Calculated properties

Compound; Space group; Case; Theory; Result; experiment
delafossite PdCoO2; R-3m; P substituting for O, 1 in 14; DFT-r2SCAN; density of states within about 0.4 eV of the Fermi energy 0.326 states/eV per atom; -
Bi2Pd; I4/mmm; -; PBE+D3(BJ); "density of states within about 0.2 eV of the Fermi energy 0.398 states/eV per atom; mean Fermi speed 9.151 10⁵ m/s"; -
orthorhombic BaSi2; Pnma; As substituting for Si (site 3 of 3), 1 in 16; DFT (LDA); "computed largest gap near E_F 0.712 eV; computed energy gap between occupied and unoccupied states 0.000 eV"; undoped BaSi2 (Pnma): band gap 1.24 eV (diffuse reflectance)
hafnium germanate; Cmmm; neutral missing O atom (V_O) (next to 1 Ge and 2 Hf), 24-atom cell; DFT-PBE; "average outward relaxation of the first-neighbor shell around the defect -0.113 Å; maximum host-atom displacement Δr_max 0.538 Å"; -
MoAlSi; P3212; -; MS2; density of states within about 0.4 eV of the Fermi energy 0.438 states/eV per atom; -
ZrSiC2; P63mc; (10-10) surface, 5.7 Å film; DFT-PBE; CBM depth below vacuum 2.5 eV; -
Na3In2CoO6; C2/m; (010) surface, 14.1 Å film; DFT-PBEsol; CBM depth below vacuum 3.2 eV; -
CoNiSi4; C2/m; (100) surface, 12.4 Å film; MACE-MPA-0 (machine-learned potential); surface energy 1.3 J/m2; -
Fe2Ni; I4/mmm; (110) surface, 5.2 Å film; DFT-PBEsol; "density of states within about 0.2 eV of the Fermi energy 1.080 states/eV per atom; spin polarisation of the electronic states near the Fermi level -66.58 %; maximum site-projected spin moment 2.844 μ_B"; -
rubidium hexafluorostannate; P-3; -; HSE06@PBE; "computed largest gap near E_F 7.594 eV; computed energy gap between occupied and unoccupied states 7.594 eV"; -
bridgmanite (magnesium metasilicate); -; -; rigid-ion Morse (force field); mean atomic volume 9 Å³ per atom; volume 8.13 Å³/atom (diffraction)
Sn2S3Se; Ima2; neutral interstitial S (S_i), 24-atom cell; DFT-PBE; maximum host-atom displacement Δr_max 1.194 Å; -